Computed values

According to r²SCAN-L, TiPt8 [I4/mmm] has a formation energy per atom of -0.45 eV/atom. At the GGA-PBEsol level, Al2PAs [P-4m2] (-2.4% uniaxial strain along [001]) shows a cell volume per atom of 21.4 Å^3/atom. At the r2SCAN meta-GGA level, In2Al2P3As [R3m] shows a calculated density of 3.960 g cm⁻³, a nearest-neighbor distance averaged over all atoms of 2.444 angstrom, a lattice parameter a of 4.053 angstrom, a lattice parameter c of 39.92 angstrom and a mean bond length between the Al site and its 4 nearest neighbours of 2.426 angstrom. According to HSE06 hybrid DFT, Ag3NbS2TeSe [Cm] has a calculated E_gap of 2.09 eV. According to HSE06 hybrid DFT, BeZnTe2 [I-42d] has a formation energy per atom of -0.55 eV/atom. At the optPBE-vdW level, YRu2Ga2C [P4/mmm] shows a cell volume per atom of 15.6 Å^3/atom. According to PET-OMAD-S (machine-learned potential), Mo2Ru2CoIrSi6 [Fmm2] ([010]–[001] shear strain: +1.2%) has a lowest zone-center optical phonon frequency (negative if imaginary) of 123.9 1/cm. At the r2SCAN meta-GGA level, stannite copper manganese tin sulfide [I-42m] (+1.5% biaxial strain parallel to (110)) shows a net magnetic moment μ of 0.62 μB per atom. In the lab, unstrained Cu2MnSnS4 (I-42m) shows a saturation moment per atom of 0.5875 μB (in a saturating field, 1.4 K, vibrating-sample magnetometry). At the r2SCAN meta-GGA level, Cu2ZnHfSe4 [I-4] shows a formation energy per atom of -0.75 eV/atom. According to r²SCAN+D3(BJ), K2HgTe2 [I4/mmm] has an orientationally averaged effective hole mass (harmonic average) of 0.780 m_e and a median of the optical transition energies of 4.764 eV. At the HSE06 hybrid DFT level, CsNbF3 [Pm-3m] (remark: doubtful: a missing or small moment may come from starting with too little spin, or none) shows a calculated E_gap of 0.00 eV. According to GGA-PBEsol, TaNb5N6 [R32] has a C33 of 817.9 GPa, a C44 of 237.5 GPa, a Poisson's ratio (Voigt–Reuss–Hill average) of 0.224, a longitudinal wave velocity of the polycrystalline aggregate of 8.284 km/s, a S-wave velocity of the polycrystalline material of 4.939 km/s and a θD from elastic constants of 739.7 K. According to HSE12s, RhCoP [F-43m] has a calculated E_gap of 0.00 eV. According to PET-MAD-S 1.6 (machine-learned potential), Zr4TiV3As4 [C2/m] has a formation energy per atom of -1.01 eV/atom. According to HSE06 hybrid DFT, Sc8Zr2ZnHg [I4/mmm] (-1% strain applied along the [110] axis) has a cell volume per atom of 23.3 Å^3/atom. According to MACE-MPA-0 (machine-learned potential), CuAuSn [I4/mmm] (+3% strain applied along the [110] axis) has a total energy per atom referenced to zero strain of 2.661 meV per atom and a uniaxial stress (tension positive) of 1.428 GPa.